| Compound | Symmetry | lab value | Functional | Result |
|---|---|---|---|---|
| orthorhombic Zr₃Hf | #44 | - | PBE | mass density 8.104 g cm⁻³; average nearest-neighbour interatomic distance 3.166 Å; cell parameter a 3.227 Å; unit-cell parameter b 10.28 Å; lattice parameter c 5.587 Å; average nearest-neighbor distance around Hf (CN = 12) 3.198 Å |
| orthorhombic Zn₃MgS₃Te | #38 | - | PBE | mass density 3.983 g cm⁻³; average nearest-neighbour interatomic distance 2.405 Å; cell parameter a 4.030 Å; unit-cell parameter b 8.073 Å; lattice parameter c 11.38 Å; average nearest-neighbor distance around Zn (CN = 4) 2.457 Å |
| monoclinic In₄Br₃Cl | #8 | - | r²SCAN | mass density 4.769 g cm⁻³; average nearest-neighbour interatomic distance 2.947 Å; cell parameter a 9.086 Å; unit-cell parameter b 9.114 Å; lattice parameter c 6.591 Å; interaxial angle β in the conventional cell 110.4 deg |
| Tl2Te5 | I4/m | - | PBEsol | mass density 7.431 g cm⁻³; average nearest-neighbour interatomic distance 2.910 Å; cell parameter a 7.965 Å; lattice parameter c 7.374 Å; average nearest-neighbor distance around Tl (CN = 4) 2.894 Å |
| hexagonal Bi₃Y₈SbS₆ | #187 | - | PBEsol | mass density 5.650 g cm⁻³; average nearest-neighbour interatomic distance 2.797 Å; cell parameter a 8.370 Å; lattice parameter c 8.005 Å; average nearest-neighbor distance around Sb (CN = 6) 3.174 Å; average nearest-neighbor distance around Bi (CN = 6) 3.125 Å |
| rhombohedral GaScO₃ | #161 | - | PBE | mass density 4.902 g cm⁻³; average nearest-neighbour interatomic distance 1.980 Å; cell parameter a 5.230 Å; lattice parameter c 13.96 Å; average nearest-neighbor distance around Ga (CN = 6) 2.053 Å |
| tetragonal SnPbCs₂BrCl₅ | #123 | - | PBEsol | mass density 4.001 g cm⁻³; average nearest-neighbour interatomic distance 3.010 Å; cell parameter a 7.852 Å; lattice parameter c 5.714 Å; average nearest-neighbor distance around Br (CN = 2) 2.857 Å; average nearest-neighbor distance around Cl (CN = 2) 2.792 Å |
| monoclinic Zn₂HgCd₂Se₃S₂ | #8 | - | PBE | mass density 5.526 g cm⁻³; average nearest-neighbour interatomic distance 2.500 Å; cell parameter a 13.74 Å; unit-cell parameter b 4.162 Å; lattice parameter c 10.28 Å; interaxial angle β in the conventional cell 118.8 deg |
| cubic AgSb₃ | #221 | - | PBE | mass density 7.653 g cm⁻³; average nearest-neighbour interatomic distance 3.311 Å; cell parameter a 4.682 Å; average nearest-neighbor distance around Ag (CN = 12) 3.311 Å; average nearest-neighbor distance around Sb (CN = 12) 3.311 Å |
| hexagonal Al₃Pd₂NiY₃ | #174 | - | r²SCAN | mass density 5.915 g cm⁻³; average nearest-neighbour interatomic distance 2.730 Å; cell parameter a 7.240 Å; lattice parameter c 3.829 Å; average nearest-neighbor distance around Ni (CN = 6) 2.815 Å; average nearest-neighbor distance around Pd (CN = 6) 2.740 Å |
| tetragonal TaRb₃O₈ | #121 | a = 7.062 Å (single crystal, 293 K, single-crystal X-ray diffraction) | PBEsol | mass density 4.727 g cm⁻³; average nearest-neighbour interatomic distance 1.868 Å; cell parameter a 7.063 Å; lattice parameter c 7.962 Å; average nearest-neighbor distance around Rb (CN = 4) 2.810 Å |
| hexagonal GeO₂ | #181 | GeO2 (α, tetragonal, P42/mnm): density = 6.239 g/cm³ (293 K) | PBEsol | mass density 3.526 g cm⁻³; average nearest-neighbour interatomic distance 1.736 Å; cell parameter a 5.381 Å; lattice parameter c 5.897 Å; average nearest-neighbor distance around Ge (CN = 4) 1.736 Å |
| SrPdPt4 | P-6m2 | - | PBEsol | mass density 14.78 g cm⁻³; average nearest-neighbour interatomic distance 2.749 Å; cell parameter a 5.383 Å; lattice parameter c 4.362 Å; average nearest-neighbor distance around Pt (CN = 6) 2.681 Å; average nearest-neighbor distance around Pd (CN = 6) 2.677 Å |
| trigonal Ga₃AlIn₄S₂Se₆ | #156 | - | PBE+D3(BJ) | mass density 4.921 g cm⁻³; average nearest-neighbour interatomic distance 2.536 Å; cell parameter a 3.839 Å; lattice parameter c 32.60 Å; average nearest-neighbor distance around Ga (CN = 4) 2.509 Å; average nearest-neighbor distance around Al (CN = 4) 2.462 Å |
| Au4Pb2As2PSb | Cm | - | PBEsol | mass density 10.17 g cm⁻³; average nearest-neighbour interatomic distance 2.485 Å; cell parameter a 11.77 Å; unit-cell parameter b 3.484 Å; lattice parameter c 12.00 Å; interaxial angle β in the conventional cell 92.72 deg |
| monoclinic Ta₅Sb₃As | #8 | - | PBEsol | mass density 12.54 g cm⁻³; average nearest-neighbour interatomic distance 2.721 Å; cell parameter a 14.26 Å; unit-cell parameter b 3.478 Å; lattice parameter c 9.974 Å; interaxial angle β in the conventional cell 133.9 deg |
| monoclinic Cd₅PbSe₂S₃Te | #8 | - | PBEsol | mass density 5.525 g cm⁻³; average nearest-neighbour interatomic distance 2.597 Å; cell parameter a 14.63 Å; unit-cell parameter b 4.290 Å; lattice parameter c 12.25 Å; interaxial angle β in the conventional cell 115.9 deg |
| orthorhombic Ti₂S₃O | #38 | - | PBEsol | mass density 3.557 g cm⁻³; average nearest-neighbour interatomic distance 2.166 Å; cell parameter a 3.254 Å; unit-cell parameter b 8.246 Å; lattice parameter c 7.237 Å; average nearest-neighbor distance around O (CN = 3) 1.964 Å |
| orthorhombic Ga₂In₃P₅ | #44 | - | PBE | mass density 4.404 g cm⁻³; average nearest-neighbour interatomic distance 2.454 Å; cell parameter a 4.078 Å; unit-cell parameter b 20.48 Å; lattice parameter c 5.767 Å; average nearest-neighbor distance around Ga (CN = 4) 2.418 Å |
| GeC2Si3N8 | Pm | - | r²SCAN | mass density 3.754 g cm⁻³; average nearest-neighbour interatomic distance 1.602 Å; cell parameter a 7.298 Å; unit-cell parameter b 2.800 Å; lattice parameter c 7.306 Å; interaxial angle β in the conventional cell 119.8 deg |
| Ti2CN | P4/mmm | - | PBEsol | mass density 5.282 g cm⁻³; average nearest-neighbour interatomic distance 2.121 Å; average nearest-neighbor distance around N (CN = 6) 2.123 Å; average nearest-neighbor distance around C (CN = 6) 2.123 Å |
| LiSiTaO5 | C2/c | - | PBEsol | mass density 5.104 g cm⁻³; average nearest-neighbour interatomic distance 1.746 Å; cell parameter a 7.440 Å; unit-cell parameter b 7.970 Å; lattice parameter c 7.438 Å; interaxial angle β in the conventional cell 119.2 deg |
| InGa2Al3N6 | P31m | - | r²SCAN | mass density 5.039 g cm⁻³; average nearest-neighbour interatomic distance 1.921 Å; cell parameter a 5.545 Å; lattice parameter c 5.188 Å; average nearest-neighbor distance around Ga (CN = 4) 1.930 Å; average nearest-neighbor distance around In (CN = 4) 2.131 Å |
| hexagonal MoWS₄ | #187 | - | PBE+D3(BJ) | mass density 6.512 g cm⁻³; average nearest-neighbour interatomic distance 2.403 Å; cell parameter a 3.151 Å; lattice parameter c 12.10 Å; average nearest-neighbor distance around S (CN = 3) 2.403 Å |